Calculated properties

| Crystal | Symmetry | Case | Functional | Volume [Å³/atom] | experimental value |
|---|---|---|---|---|---|
| Bi2TaSbO8 | Cm | -0.75% biaxial strain in the (010) plane | SevenNet-0 (machine-learned potential) | 14.0 | - |
| Pb3HfZr2O9 | Cmmm | - | MACE-MPA-0 (machine-learned potential) | 14.8 | - |
| BaTiO3 (barium metatitanate) | Amm2 | (100)-plane biaxial strain: -2.4% | DFT-PBE | 13.1 | unstrained BaTiO3 (Amm2): volume = 12.85 Å³/atom (diffraction) |
| Ag2AlBC2 | P-6m2 | at a pressure of 2 GPa | PET-OMat-S (machine-learned potential) | 12.1 | - |
| MgPb3Zn2Te6 | P3m1 | - | BLYP | 41.4 | - |
| InAlS3 | Cm | -1% [010] uniaxial strain | revPBE+D3(BJ) | 19.7 | - |
| chalcopyrite AgGaS2 | I-42d | started as I-42d | DFT-PBE | 22.1 | volume = 21.30 Å³/atom (diffraction) |
| HfZr3O8 | Pmm2 | -2% biaxial strain in the (001) plane | DFT-PBEsol | 10.7 | - |
| W3SnS7Se | P3m1 | - | GFN1-xTB (tight binding) | 17.2 | - |
| Fe3NiO | Pm-3m | - | DFT (LDA) | 10.1 | - |
| ordered Sn0.25Si0.75 | P-4m2 | (110)-plane biaxial strain: +2% | GFN1-xTB (tight binding) | 24.5 | - |
| Zr2TiO6 | P-3m1 | at a pressure of 6 GPa | rigid-ion Morse (force field) | 10.5 | - |
| Ag2TaNbO6 | Amm2 | - | SevenNet-0 (machine-learned potential) | 18.0 | - |
| BaCu2As2 | C2/m | - | PET-OMat-S (machine-learned potential) | 21.0 | - |
| Ba2ZrTiO6 | Fm-3m | -1% [110] uniaxial strain | rigid-ion Morse (force field) | 13.6 | - |
| SnSi3O8 | Cmmm | -2.4% uniaxial strain along [001] | rigid-ion Morse (force field) | 9.1 | - |
| Lu2ZnS4 | Fd-3m | - | DFT-PBE | 22.7 | - |
| ordered Sn0.5Ge0.25Si0.25 | P3m1 | - | DFT (LDA) | 26.5 | - |
| β-Y2Si2O7 | C2/m | -3% biaxial strain in the (100) plane | DFT-r2SCAN | 12.6 | unstrained Y2Si2O7 (C2/m): volume = 12.91 Å³/atom (100 K, diffraction) |
| Ti2TaNbN4 | P2/m | at a pressure of 12 GPa | DFT-PBE | 9.8 | - |
| Cd2MnO4 | Fmmm | - | DFT (LDA) | 11.0 | - |
| PdNiGeSi | Pmc2_1 | -2.4% [100] uniaxial strain | DFT (LDA) | 13.5 | - |
| Sc3PS7 | R3m | at a pressure of 4 GPa | PET-MAD-S 1.6 (machine-learned potential) | 21.9 | - |
| m-zirconium(IV) oxide | - | (001)-plane biaxial strain: -3% | rigid-ion Morse (force field) | 11.5 | unstrained ZrO2 (P21/c): volume = 11.70 Å³/atom (diffraction) |
| PbTi2SnO6 | P4mm | - | DFT-PBEsol | 13.0 | - |
| ordered Ge0.75Si0.25 | R3m | - | GFN1-xTB (tight binding) | 23.7 | - |
| GaAl2P3 | P3m1 | - | DFT-PBEsol | 20.3 | - |
| 27R-SiC | R3m | - | PBE+D3 | 10.4 | volume = 10.34 Å³/atom (27-layer polytype, diffraction) |
| Fe3Pd5 | Pm | - | MACE-MPA-0 (machine-learned potential) | 14.5 | - |
| Ge (germanium) | - | - | optB88-vdW | 24.3 | volume = 22.63 Å³/atom (298 K, diffraction) |
| CoAg | P4mm | - | EAM (force field) | 14.2 | - |
| CdPbSeTe | R3m | - | PET-OMAD-S (machine-learned potential) | 35.5 | - |